Computed values

r²SCAN+rVV10 run on CsGa4As3S2 (P-4m2, #115) finished: volume = 24.0 Å³/atom
phonons alone in PBEsol, at 300 K run on Laves phase KBi2 finished: mean free path of electrons at 300 K = 5.5 nm
DFT-PBE run on inverse Heusler Mn2CoSb finished: largest atomic moment = 2.99 μB, magnetisation = 0.87 T, size of the spin polarisation at Fermi level = 98 %, lead of parallel spins over the best other order = 1 meV per magnetic atom [observed: saturation moment per atom = 0.98 μB (polycrystal, 5 K, SQUID)]
r²SCAN+rVV10 run on Rb3CrI5Cl (Pm, #6) finished: volume = 40.2 Å³/atom
DFT-r2SCAN run on YNiPdIn (F-43m, #216) finished: shear modulus = 36 GPa, Young's modulus = 97 GPa
DFT-r2SCAN run on LaVO4 (P6_222, #180) finished: density = 3.93 g/cm³, cohesive energy = 6.55 eV/atom
DFT-r2SCAN run on La2Au6Sb3 (R-3m, #166) finished: volume = 24.0 Å³/atom
DFT-r2SCAN run on NiPt2Ga4 (P4/mmm) finished: magnetic moment = 0.00 μB/atom
r²SCAN+U run on Ac2MnPdO6 (P2_1/c, #14) finished: volume = 13.1 Å³/atom
DFT-HSE06 run on K2NbS3 (C2/m, #12) finished: calculated least direct gap = 1.90 eV
DFT-r2SCAN run on ZrAl4C4 (R-3m) finished: bulk modulus = 185 GPa
DFT-r2SCAN run on ScCo2Ge (Fm-3m, #225) finished: largest atomic moment = 1.15 μB, magnetisation = 0.00 T, size of the spin polarisation at Fermi level = 0.0 %, lead of parallel spins over the best other order = -31 meV per magnetic atom